First-principles data

TaNbVN<sub>3</sub> in P-6 was studied in r²SCAN, where its formation energy equals -1.25 eV/atom.
AlB2-type MnB2 in P6/mmm was studied in RPA@PBEsol (remark: doubtful: it includes the strain energy of another functional's geometry), where its formation energy equals -0.30 eV/atom. As measured, it has a formation enthalpy of -63.4 kJ/mol, or -0.219 eV per atom (at 298 K, by high-temperature solution calorimetry).
Within MACE-MPA-0 (machine-learned potential), In<sub>5</sub>NAs<sub>4</sub> in Imm2 is found to have a formation energy of -0.12 eV/atom.
BiNbO<sub>4</sub> in I4<sub>1</sub>/a was studied in mBEEF (remark: doubtful: it includes the strain energy of another functional's geometry), where its formation energy equals -2.30 eV/atom.
Within GGA-PBEsol, RuPdAs in F-43m is found to have a formation energy of -0.20 eV/atom.
YScPdAg in Amm2 was studied in DFT-LDA (remark: doubtful: it includes the strain energy of another functional's geometry), where its formation energy equals -0.55 eV/atom.
Within MS-B86bl, Pt5GeSi3 in Amm2 (remark: doubtful: it includes the strain energy of another functional's geometry) is found to have a formation energy of -0.31 eV/atom.
Within PET-OMat-S (machine-learned potential), ordered Mo<sub>0.5</sub>W<sub>0.5</sub>C in P6<sub>3</sub>/mmc is found to have a formation energy of -0.09 eV/atom.